Simulation summary

lead iodide (PbI$_{2}$) (space group P6$_{3}$mc), sheet, 4 layers / PBEsol+D3(BJ) / computed smallest valence-to-conduction band gap at the same k-point 2.163 eV [experiment: bulk PbI2 (4-layer polytype, P63mc): band gap = 2.56 eV (4.2 K)]